First-principles data

[DFT-PBE] AlIn2PSb2 [Cm, #8]: V/N = 30.4 Å³/atom
[MACE-MPA-0 (machine-learned potential)] CNVW [Pmm2, #25]: formation energy = -0.39 eV per atom
[PET-OMat-S (machine-learned potential)] HgMgO8W2 [P2, #3]: modulus of rigidity (Hill average) = 40.37 GPa, modulus of elasticity (Hill average) = 108.5 GPa, VRH Poisson's ratio = 0.344, longitudinal acoustic velocity (polycrystalline average) = 4.650 km/s, polycrystalline transverse sound velocity = 2.268 km/s, elastic Debye temperature θ_D = 325.1 K
[DFT-PBEsol] Nb2CoCuSn2 [P3m1]: V/N = 16.4 Å³/atom
[MACE-MPA-0 (machine-learned potential)] Co2CuNi [Cm, #8]: lowest ω_opt(Γ) (< 0 if imaginary) = 127.2 cm-1
[DFT-PBEsol] AlN4Sc2Y [Cm, #8], +1% biaxial strain in the (001) plane: lattice parameter along the a axis = 10.62 Å, b lattice parameter = 3.196 Å, lattice parameter c = 5.503 Å, mass per unit volume = 4.723 g cm⁻³, ⟨d_NN⟩ = 2.191 Å, smallest first-neighbour distance of scandium = 2.160 Å
[DFT-PBEsol] AsNb4P5Ta2 [Imm2, #44], +0.75% biaxial strain in the (001) plane: longest Nb–neighbour distance in the first coordination sphere = 2.600 Å, (001) out-of-plane strain = -0.764 %
[MACE-MPA-0 (machine-learned potential)] Ge2N3Na [Cmc21, #36], -0.75% uniaxial strain along [010]: strain energy = 0.378 meV/atom, stress along the uniaxial loading direction (positive for tension) = -1.294 GPa
[DFT-PBE] GaInS3 [C2/m, #12], +2% biaxial strain in the (100) plane: longest Ga–neighbour distance in the first coordination sphere = 2.366 Å, (100) out-of-plane strain = -3.087 %
[DFT-PBEsol] magnesium fluoride (MgF2) [P3121, #152]: mass per unit volume = 1.578 g cm⁻³, ⟨d_NN⟩ = 1.868 Å, lattice parameter along the a axis = 5.908 Å, lattice parameter c = 6.506 Å, average distance from the Mg site to its 4 nearest neighbors = 1.869 Å [experiment: MgF2 (P42/mnm): density = 3.18 g/cm³ (Irtran 1)]
[DFT-PBEsol] titanium orthosilicate (TiSiO4) [Cmmm, #65] (remark: doubtful): average electronic part of the relative permittivity = 5.740, directionally averaged long-wavelength refractive index = 2.396
[DFT-PBE] O2SnSr [R3m, #160]: formation energy = -1.87 eV per atom
[PBE0@PBE] MgPbAl4O8 [F-43m]: calculated electronic band gap = 3.92 eV
[PET-OMAD-S+D3(BJ) (machine-learned potential)] pyrite-type RuS2 [Pa-3], at 3 GPa: V/N = 13.9 Å³/atom [experiment: RuS2 (Pa-3) at ambient pressure: volume = 14.72 Å³/atom (diffraction)]
[DFT-PBE] Ga3NP2 [P3m1, #156]: V/N = 18.1 Å³/atom
[PBE0] lanthanum yttrium oxide (LaYO3) [P3m1, #156]: calculated electronic band gap = 6.37 eV
[DFT (LDA)] Ba3O9SnTi2 [Cmmm, #65], at 10 GPa: m_h* (harmonic average over directions) = 1.095 mₑ
[DFT-PBEsol] C2NbTa [P-6, #174], -1.6% biaxial strain in the (0001) plane: lattice parameter along the a axis = 5.164 Å, lattice parameter c = 6.079 Å, mass per unit volume = 10.57 g cm⁻³, ⟨d_NN⟩ = 2.149 Å, smallest first-neighbour distance of tantalum = 2.136 Å, longest Ta–neighbour distance in the first coordination sphere = 2.164 Å
[DFT-r2SCAN] HgMg2O4Zn [P4mm, #99] (remark: doubtful): DOS near E_F (about ±0.2 eV) = 0.027 states/eV per atom
[PET-OMat-S (machine-learned potential)] MnTaZn [Ama2, #40] (remark: without LO-TO splitting): highest-frequency Γ mode without LO–TO splitting = 364 cm-1
[PW91] B2 PtTi (remark: doubtful): mean Fermi speed = 3.806 10⁵ m/s
[GFN1-xTB (tight binding)] zirconium disulfide (ZrS2) [P21/c, #14], +2.4% biaxial strain in the (001) plane: strain energy = 7.701 meV/atom, mean biaxial stress (tension positive) = 2.504 GPa
[PET-OMat-S (machine-learned potential)] Bi2Ni3Sn2 [C2/m, #12], -1.5% biaxial strain in the (001) plane: V/N = 19.5 Å³/atom
[HSE03] AlInN5Sc3 [R3m, #160]: calculated lowest direct band-gap energy E_dir = 2.685 eV
[DFT-PBE] GaInN2 [P3m1, #156]: elastic Debye temperature θ_D = 456.7 K
[Stillinger-Weber (force field)] Cd4SSeTe2 [Pm], +1.5% biaxial strain in the (001) plane: V/N = 30.5 Å³/atom
[DFT-r2SCAN] defect chalcopyrite HgGa2Se4 [I-4], -3% biaxial strain in the (110) plane, other dimensions held: m_e* = 0.14 mₑ
[DFT-PBE] AlGa3O6 [R3, #146]: lattice parameter along the a axis = 5.001 Å, lattice parameter c = 13.51 Å, mass per unit volume = 5.656 g cm⁻³, ⟨d_NN⟩ = 1.927 Å, smallest first-neighbour distance of gallium = 1.944 Å, longest Ga–neighbour distance in the first coordination sphere = 2.128 Å
[r²SCAN+D4] copper(II) selenide (CuSe) [F-43m, #216] (remark: doubtful: it includes the strain energy of another functional's geometry): formation energy = -0.17 eV per atom [experiment: CuSe (α, P63/mmc): formation enthalpy = -39.5 kJ/mol (298.15 K, direct synthesis calorimetry)]
[GW (G0W0@PBE)] In4S2SeTe [P3m1, #156]: calculated lowest direct band-gap energy E_dir = 0.735 eV
[DFT-PBEsol] NbO5Ta [Pm, #6], +0.75% biaxial strain in the (001) plane: V/N = 13.9 Å³/atom
[HSE06@PBE] 2H-MoTe2 [P63/mmc], +1.5% biaxial strain in the (0001) plane: calculated electronic band gap = 1.02 eV [experiment: unstrained MoTe2 (P63/mmc): band gap = 1.0 eV (indirect, bulk)]